Computed values

Calculations on Li4AgBr5 in I4/mmm, #139 with PET-MAD-S 1.6 (machine-learned potential) (remark: without LO-TO splitting) yield a highest-frequency Γ mode without LO–TO splitting of 294 cm-1. With DFT (LDA), we obtain for Ga4TeSe2S in P3m1 (remark: doubtful: it includes the strain energy of another functional's geometry) a formation enthalpy of -0.5 eV/atom. With DFT-PBE, we obtain for ordered TaSi0.5Ge0.5 in Pmm2, #25 (ε_[010] = +0.5%, uniaxial) a DOS within ~0.2 eV of EF of 0.365 states/eV per atom and an average Fermi velocity of 6.802 10⁵ m/s. Calculations on HfTi2VO8 in P-4m2, #115 (under biaxial strain of +1.2% in the (001) plane) with PET-OMat-S (machine-learned potential) yield a strain energy per atom of 2.721 meV atom⁻¹ and a mean in-plane stress σ∥ (positive = tensile) of 2.912 GPa. Calculations on InAlPAs in R3m (+1% biaxial strain in the (10-10) plane) with DFT-PBEsol yield a strain energy per atom of 1.915 meV atom⁻¹ and a mean in-plane stress σ∥ (positive = tensile) of 1.286 GPa. Calculations on niobium(V) oxide in Cmmm, #65 (ε_[100] = -0.8%, uniaxial) with DFT-PBEsol yield a cell volume per atom of 14 A^3/atom. Measurements on unstrained Nb2O5 (C2/c) find a volume of 11.91 Å³/atom (diffraction). Calculations on Al3B5As8 in Pm, #6 with rev-vdW-DF2 yield a minimum distance from B to its nearest neighbors of 1.731 Å and a maximum first-shell bond length around boron of 2.154 Å. Calculations on rocksalt indium monotelluride (under 0.5 GPa) with DFT-r2SCAN yield a calculated energy band gap of 0.0 eV. Experimentally, InTe (tetragonal TlSe-type, I4/mcm) at ambient pressure has a band gap of 0.4 eV (77 K, scanning tunnelling spectroscopy).